Formula & Symmetry & Case & Functional & Remark & Computed lowest direct bandgap [eV] & lab value \\
\hline
GeSb2SeTe3 & - & sheet, +1% biaxial strain in its plane & GLLB-SC & - & 0.664 & - \\
InGaSeTe & P-6m2 & +1.2% uniaxial strain along [11-20] & r²SCAN+rVV10 & doubtful: the gap is so narrow that the bands may be crossed or inverted & 0.111 & - \\
NbYO4 & P-4m2 & under an applied pressure of 6 GPa & revPBE & - & 1.977 & NbYO4 (C2/c): optical gap 4.4 eV (at an unstated temperature, from Tauc plots of transmittance, on a single crystal) \\
half-Heusler SnPtTi & - & under biaxial strain of +1.5% in the (001) plane & hybrid DFT (HSE06) & - & 2.128 & - \\
InGa3O6 & Cm & -2% uniaxial strain along [100] & HSE06@PBE & - & 3.372 & In0.5Ga1.5O3 (alloy, monoclinic beta-Ga2O3 type (dominant), C2/m): band gap 4.55 eV (film) \\
Au2CsBr3 & Cmcm & - & DFT (LDA) & - & 1.305 & - \\
KTiAsCl2 & P-6m2 & - & r²SCANh & - & 0.977 & - \\
In2Te3 & Cc & cell parameters taken from Ga2Te3 & HSE06@PBE & - & 0.764 & unstrained In2Te3 (F-43m): smallest direct gap 1.14 eV (298 K) \\
zincblende HfC & F-43m & - & DFT-PBE & - & 0.236 & - \\
AlIn3P4 & P-43m & under biaxial strain of +1.2% in the (001) plane & PBE0@PBE & - & 2.391 & AlIn3P4 (alloy, P63mc): band gap 2.05 eV (nanostructure, 300 K, cathodoluminescence) \\
BiCsF6 & R-3 & - & DFT (r2SCAN) & - & 4.234 & - \\
Ge3Si3N8 & Pm & +3% biaxial strain in the (100) plane & optB88-vdW & - & 2.688 & - \\
Al4Te2SeS & P3m1 & at 4 GPa & DFT (LDA) & - & 1.038 & - \\
Hf3Sn3N8 & P-6 & on the lattice of Ge3Sn3N8 & DFT-PBE & doubtful: a control may not isolate what it is meant to, or may not be quite as described & 1.260 & - \\
Zr3HfO8 & P-4m2 & - & HSE06@PBE & - & 6.180 & - \\
Zr2SrBaO6 & Pmm2 & - & DFT-PBE & - & 3.538 & - \\
In2SbI & P63mc & +2% biaxial strain in the (0001) plane, other dimensions held & hybrid DFT (HSE06) & - & 1.238 & - \\
CaCdF4 & P4/mmm & -1.6% biaxial strain in the (100) plane & DFT-PBE & - & 4.300 & - \\
Al2Ga2P3As & Amm2 & under uniaxial strain of +2.4% in the [010] direction, other dimensions fixed & PBEsol+D3 & - & 1.276 & - \\
Hf3Ge3N8 & R3 & - & PBE0 & - & 3.349 & - \\
tetragonal WO3 & P4/ncc & - & PBE0@PBE & - & 3.374 & WO3 (P21/c): smallest direct gap 3.5 eV (direct optical gap, photoelectrochemical) \\
Zn6K2O7 & P42/mnm & under biaxial strain of -2.4% in the (001) plane & HSE06@PBE & - & 2.663 & - \\
Al2S3 & R-3c & - & DFT (r2SCAN) & - & 3.216 & Al2S3 (P61): band gap 4.1 eV \\
GaBP2 & P3m1 & under biaxial strain of +1% in the (0001) plane & DFT-PBEsol & - & 0.898 & - \\